SnPt3S8 (space group P-3m1), two-dimensional (2D) nanosheet, 1L / PBE+D3(BJ) / energy of formation: -0.4 eV/atom
Pb2SnSTe2 (space group Cm) / r2SCAN / energy of formation: -0.4 eV/atom
theta-aluminum(III) oxide (space group C2/m) / r2SCAN (remark: doubtful: it includes the strain energy of another functional's geometry) / energy of formation: -3.3 eV/atom; vs experimental value: Al2O3 (phase not stated): formation enthalpy -1669.8 kJ/mol (298 K)
6R-tantalum disulphide / MACE-MPA-0 (machine-learned potential) (remark: doubtful: it includes the strain energy of another functional's geometry) / energy of formation: -1.0 eV/atom; vs experimental value: TaS2 (phase not stated): formation enthalpy -354 kJ/mol (298.15 K)
BiSb3SeTe5 (space group Cm) / MACE-MPA-0+D3(BJ) (machine-learned potential) / energy of formation: -0.2 eV/atom
Pt3NiAl6 (space group P3m1) / PBEsol / energy of formation: -0.9 eV/atom
GaAlP2 (space group Pmc2_1) / r2SCAN / energy of formation: -0.6 eV/atom
MoW2GeSi5 (space group Cm) / PBEsol / energy of formation: -0.4 eV/atom
Zn2PBr (space group P3m1) / SevenNet-l3i5+D3(BJ) (machine-learned potential) / energy of formation: -0.4 eV/atom
Si5GeC6 (space group P31m) / PBEsol / energy of formation: 0.1 eV/atom
alpha-cristobalite SiO2 (space group P41212) / LDA / energy of formation: -3.1 eV/atom; vs experimental value: formation enthalpy -908.3 kJ/mol (298 K)
Ba2SnTiO6 (space group Fm-3m) / RPBE / energy of formation: -2.4 eV/atom
Sr3Si6N2O12 (space group P-3) / MACE-MPA-0+D3(BJ) (machine-learned potential) / energy of formation: -2.9 eV/atom
In2GaAlP4 (space group Cm) / r2SCAN / energy of formation: -0.5 eV/atom
Y4SbAsS3 (space group P-6m2) / PBEsol / energy of formation: -1.6 eV/atom
Sr4SeS3 (space group Pm-3m) / PBEsol (remark: doubtful: it includes the strain energy of another functional's geometry) / energy of formation: -2.2 eV/atom
HfZrN2S (space group Cm) / PBEsol / energy of formation: -1.8 eV/atom
magnesium metastannate (MgSnO3) (space group R32) / LDA / energy of formation: -2.4 eV/atom
Ta2NbGe6 (space group C222) / r2SCAN (remark: doubtful: it includes the strain energy of another functional's geometry) / energy of formation: -0.2 eV/atom
MgAs2O6 (space group P4_2/mnm) / MACE-MPA-0 (machine-learned potential) / energy of formation: -1.7 eV/atom
Ga4TeSe2S (space group P2/m) / PBE+D4 (remark: doubtful: it includes the strain energy of another functional's geometry) / energy of formation: -0.5 eV/atom
Hf2Si (space group I4/mcm) / WC (remark: doubtful: it includes the strain energy of another functional's geometry) / energy of formation: -0.8 eV/atom; vs experimental value: formation enthalpy -190 kJ/mol (298 K)
Ru3RhAl4 (space group Im-3m) / r2SCAN / energy of formation: -0.8 eV/atom
LaRu2P2 (space group I4/mmm) / r2SCAN (remark: doubtful: it includes the strain energy of another functional's geometry) / energy of formation: -1.2 eV/atom